Simulation summary

| formula | space group | case | functional | remark | result | lab value |
|---|---|---|---|---|---|---|
| KAg3ZrSe2S2 | Cmm2, #35 | under biaxial strain of +2% in the (001) plane | r2SCAN0 | - | calculated smallest direct gap 3.831 eV | - |
| NbSn2S6 | C2/m | - | LDA | - | DOS within ~0.2 eV of EF 0.232 states/eV per atom | - |
| ordered Mg0.5Zn0.5S | Pmc21, #26 | -3.6% axial strain along [010] at fixed cross-section | HSE06 | - | electron effective mass m* 0.24 mₑ | - |
| TaWN2 | P-6m2 | -1.2% biaxial strain in the (0001) plane | PET-OMat-S (machine-learned potential) | - | volume 11 A^3/atom | - |
| AuAgCo6In4 | P3m1, #156 | - | PBEsol | - | volume 15 A^3/atom | - |
| In2CaGe | Fm-3m, #225 | lattice parameters set to Li2CaGe values | vdW-DF-C09 | - | DOS within ~0.2 eV of EF 0.376 states/eV per atom; mean Fermi velocity ⟨vF⟩ 9.869 10⁵ m/s; stiffness matrix element C11 118.9 GPa; stiffness matrix element C12 182.6 GPa; stiffness matrix element C44 61.45 GPa | - |
| cesium uranate | I4/mmm, #139 | under biaxial strain of +1.5% in the (001) plane | r2SCAN | - | cell length a 4.469 Å; unit cell dimension c 14.81 Å; ρ_calc 6.377 g/cm³; avg. NN distance rNN 2.366 Å; shortest Cs–neighbor distance in the first coordination shell 3.181 Å; distance from cesium to the furthest atom in its first coordination sphere 3.217 Å | unstrained Cs2UO4 (I4/mmm): density 6.57 g/cm³ (ceramic, 298 K, theoretical density from X-ray lattice parameters, hot-pressed sample, powder XRD); unstrained Cs2UO4 (K2MgF4 type, I4/mmm): a = 4.38, c = 14.79 Å |
| Pt4GeTe5 | R-3m, #166 | - | PBEsol | - | volume 22 A^3/atom | - |
| ZnSnP14 | Pnma | +3% uniaxial strain along [010] | HSE06 | - | distance from zinc to the furthest atom in its first coordination sphere 2.507 Å; strain averaged over the two transverse directions -0.845 % | - |
| Y3CoC4 | C2/m | - | HSEsol | - | calculated electronic band gap 0.0 eV | - |
| PtHg4Cu3 | Pmmm, #47 | - | r2SCAN+SOC | - | DOS within ~0.2 eV of EF 0.281 states/eV per atom | - |
| D019 WCo3 | P63/mmc, #194 | - | HISS | doubtful: the run may have ended in a false, metastable or unconverged electronic or spin state | volume 13 A^3/atom | volume 11.69 Å³/atom (diffraction) |
| COTe | R3m, #160 | - | r2SCAN+D3(BJ) | - | volume 27 A^3/atom | - |
| MnFeCo2Ge2 | Pmc21 | - | PBEsol+DMFT | - | calculated electronic band gap 0.0 eV | - |
| HfZr2S6 | P-31m, #162 | - | r2SCAN+D3(BJ) | - | modulus of rigidity (Hill average) 26.64 GPa; Young's modulus E in the Hill approximation 65.04 GPa; stiffness matrix element C11 147.2 GPa; stiffness matrix element C12 28.86 GPa; stiffness matrix element C13 8.56 GPa | - |
| C20H16Br2 | P-1, #2 | under biaxial strain of -1.6% in the (001) plane | r2SCAN+D3(BJ) | - | volume 10 A^3/atom | unstrained C20H16Br2 (P-1): volume 10.60 Å³/atom (133 K, diffraction) |
| CsCl-type cobalt monosilicide | - | - | PBEsol | - | volume 10 A^3/atom | - |
| MoMn2B4 | Immm, #71 | - | optB86b-vdW | - | DOS within ~0.2 eV of EF 0.353 states/eV per atom; spin polarization P close to the Fermi level -37.21 %; maximum local spin moment 1.806 Bohr magnetons | - |
| MoFeIrGe | F-43m, #216 | - | r2SCAN | not the ground state | stiffness matrix element C12 190.2 GPa; stiffness matrix element C44 92.93 GPa; maximum local spin moment 2.965 Bohr magnetons; Hill-averaged Poisson ratio 0.343; polycrystalline longitudinal sound velocity 5.278 km s⁻¹; shear sound speed (polycrystalline) 2.579 km s⁻¹ | - |
| Ga5Al3TeSe7 | P3m1, #156 | - | PET-OMat-S+D3(BJ) (machine-learned potential) | - | stiffness matrix element C44 6.84 GPa; Hill-averaged Poisson ratio 0.274 | - |
| Mn2Co4AlGe | R-3m, #166 | - | PET-OMat-S (machine-learned potential) | - | modulus of rigidity (Hill average) 103.9 GPa; Young's modulus E in the Hill approximation 268.4 GPa; stiffness matrix element C11 377.4 GPa; stiffness matrix element C12 146.6 GPa; stiffness matrix element C13 120.7 GPa; stiffness matrix element C33 404.5 GPa | - |
| YZnIn | P63/mmc, #194 | - | HSE06 | doubtful: it includes the strain energy of another functional's geometry | energy difference ΔE with respect to the C2/m phase -25.94 meV atom⁻¹ | - |
| C5H8F4N2O | C2/c | - | r2SCAN+rVV10 | - | volume 8 A^3/atom | volume 9.04 Å³/atom (93 K, diffraction) |
| ScAuGa | P-6m2 | - | TM | doubtful: it includes the strain energy of another functional's geometry | formation energy -0.7 eV per atom | - |